Calculated properties

PBEsol gives L12 GaNi$_{3}$ an average DOS within approximately ±0.2 eV of the Fermi level of 0.932 states/eV per atom, a mean Fermi speed of 2.365 10⁵ m/s, a spin polarization P close to the Fermi level of -40.67 % and a maximum atom-resolved spin moment of 0.258 μ_B. r²SCAN+D3(BJ) predicts that a sheet of Ta2PdSe6 (C2/m) (1 layer) has an average DOS within approximately ±0.2 eV of the Fermi level of 0.126 states/eV per atom. r2SCAN gives the (11$\bar{2}$0) facet of VTaN$_{2}$ (P$\bar{6}$m2) (7.1 Å slab) (remark: doubtful) an average DOS within approximately ±0.2 eV of the Fermi level of 0.182 states/eV per atom, a spin polarization P close to the Fermi level of 40.89 % and a maximum atom-resolved spin moment of 1.410 μ_B. PBE gives the (010) facet of Ta$_{3}$CN$_{2}$ (Imm2) (13.5 Å slab) an average DOS within approximately ±0.2 eV of the Fermi level of 0.362 states/eV per atom. PBE gives the (11-20) surface of PtAs2 (P-3m1) (7.2 Å film) an average DOS within approximately ±0.2 eV of the Fermi level of 0.537 states/eV per atom. PBEsol gives the (010) facet of TiZrSi$_{4}$ (Amm2) (5.4 Å slab) an average DOS within approximately ±0.2 eV of the Fermi level of 0.793 states/eV per atom. LDA predicts that SnGa (I$\bar{4}$m2) has an average DOS within approximately ±0.2 eV of the Fermi level of 0.530 states/eV per atom and a mean Fermi speed of 10.98 10⁵ m/s. PBEsol gives a (110) thin film of Mo$_{2}$W (roughly 9 Å in thickness, outermost Mo sites occupied by Ta) an average DOS within approximately ±0.2 eV of the Fermi level of 0.752 states/eV per atom. PBE gives MoFeSi$_{2}$ (P2$_{1}$) an average DOS within approximately ±0.2 eV of the Fermi level of 0.755 states/eV per atom, a spin polarization P close to the Fermi level of 0.99 % and a maximum atom-resolved spin moment of 0.661 μ_B. PBEsol predicts that a (11$\bar{2}$0) thin film of TaN (roughly 9 Å in thickness, outermost Ta sites occupied by W) has an average DOS within approximately ±0.2 eV of the Fermi level of 0.441 states/eV per atom. vdW-DF-C09 gives the (001) facet of Ir (3.8 Å slab) an average DOS within approximately ±0.2 eV of the Fermi level of 1.844 states/eV per atom. LDA predicts that the (111) facet of Al (9.3 Å slab) has an average DOS within approximately ±0.2 eV of the Fermi level of 0.487 states/eV per atom. LDA gives the (111) facet of bcc Ta (6.6 Å slab) an average DOS within approximately ±0.2 eV of the Fermi level of 1.116 states/eV per atom. PBE predicts that the (110) facet of Co$_{2}$PdPt (Pmmm) (6.5 Å slab) has an average DOS within approximately ±0.2 eV of the Fermi level of 1.181 states/eV per atom, a spin polarization P close to the Fermi level of -69.98 % and a maximum atom-resolved spin moment of 2.064 μ_B. PBEsol predicts that O'3-NaNiO2 (C2/m) has an average DOS within approximately ±0.2 eV of the Fermi level of 0.251 states/eV per atom, a mean Fermi speed of 1.375 10⁵ m/s, a spin polarization P close to the Fermi level of 87.06 % and a maximum atom-resolved spin moment of 0.701 μ_B. Measurements on it find an ordered moment of 1 μB (monoclinic Jahn-Teller distorted layered structure, powder, for Ni, neutron diffraction). r2SCAN predicts that Mo has an average DOS within approximately ±0.2 eV of the Fermi level of 0.565 states/eV per atom and a mean Fermi speed of 8.360 10⁵ m/s.